DFT results

According to HSE06@PBE, trigonal CdZnTe2 [P3m1, #156] has a calculated minimum direct energy gap of 1.579 eV.
At the PET-MAD-S 1.6 (machine-learned potential) level, monoclinic Cu2In2SeS3 [C2, #5] shows a formation enthalpy of -0.63 eV/atom.
According to GGA-PBEsol, tetragonal Cs3ZnCl5 [I4/mcm, #140] has a unit-cell edge length a of 9.131 angstrom, a unit-cell parameter c of 14.35 angstrom, a mass density of 3.562 g/cm3, an average nearest-neighbor distance of 2.783 angstrom, a shortest Zn nearest-neighbour distance of 2.255 angstrom and a d_max from Zn to its first coordination shell of 2.255 angstrom. When it is measured, a = 9.242, c = 14.493 Å (292 K, diffraction).
According to GGA-PBE, CuP2 [P21/c] has a shortest P nearest-neighbour distance of 2.208 angstrom and a d_max from P to its first coordination shell of 2.486 angstrom.
According to DFT-LDA, GeIn2S2Te2 [R3m] has a formation enthalpy of -0.21 eV/atom.
According to HSE06@PBE, elpasolite dipotassium sodium aluminum hexafluoride (biaxially strained by +1.5% in the (111) plane) has a calculated band gap of 8.93 eV.
At the PET-OMat-S (machine-learned potential) level, In3AlP2As2 [Pm] shows a formation enthalpy of -0.28 eV/atom.
According to PET-OMat-S (machine-learned potential), InGaN2 [P3m1] (P3m1 order with 38% unlike pairs) has a relative energy vs. the P3m1 ordering with 25% heteroatomic pairs of -0.278 meV per atom.